First-principles data

Mn3CrSiO7 (P63, #173) | PBE+U | total magnetic moment per atom 1.42 Bohr magnetons per atom
La$_3$FeAl$_2$O$_9$ (P4/mmm) | DFT-r2SCAN | total magnetic moment per atom 0.15 Bohr magnetons per atom
CrTiCN (R3m), +1% biaxial strain in the (0001) plane | WC (remark: not the ground state) | total magnetic moment per atom 0.44 Bohr magnetons per atom
Gd$_2$GaSbO$_7$ (Imma) | PBE+U | total magnetic moment per atom 1.27 Bohr magnetons per atom
TaFe2B4 (Immm) | DFT-PBEsol | total magnetic moment per atom 0.26 Bohr magnetons per atom
NiZn (Pm-3m), on the lattice of AgZn | DFT-PBE | total magnetic moment per atom 0.00 Bohr magnetons per atom
MnFeCo3Pd3 (Pmmm) | DFT (LDA) | total magnetic moment per atom 1.27 Bohr magnetons per atom
TaTiN2 (P-6m2) | DFT-r2SCAN | total magnetic moment per atom 0.24 Bohr magnetons per atom
Fe$_5$Co$_2$Pt$_2$Ni (P4/mmm) | DFT-PBEsol | total magnetic moment per atom 1.82 Bohr magnetons per atom
MnCoNi$_6$ (P4/mmm) | PW91 | total magnetic moment per atom 1.12 Bohr magnetons per atom
Mg$_3$Mn$_2$O$_7$ (Cmc2$_1$) | PBE+U | total magnetic moment per atom 0.50 Bohr magnetons per atom
CsFeBr4 (P4/mmm) | r2SCAN+rVV10 | total magnetic moment per atom 0.00 Bohr magnetons per atom
Heusler MnNi$_2$Sb | PBE+D2 | total magnetic moment per atom 0.95 Bohr magnetons per atom [measured: saturation moment per atom 0.8175 μB (low-temperature magnetization)]
FeRu (Pm-3m), +2% biaxial strain in the (001) plane, other dimensions held | DFT-PBE | total magnetic moment per atom 0.00 Bohr magnetons per atom
ZrVN$_2$ (P4/mmm) | DFT-r2SCAN | total magnetic moment per atom 0.54 Bohr magnetons per atom
LiPbTiH6 (F-43m) | DFT-PBE | total magnetic moment per atom 0.06 Bohr magnetons per atom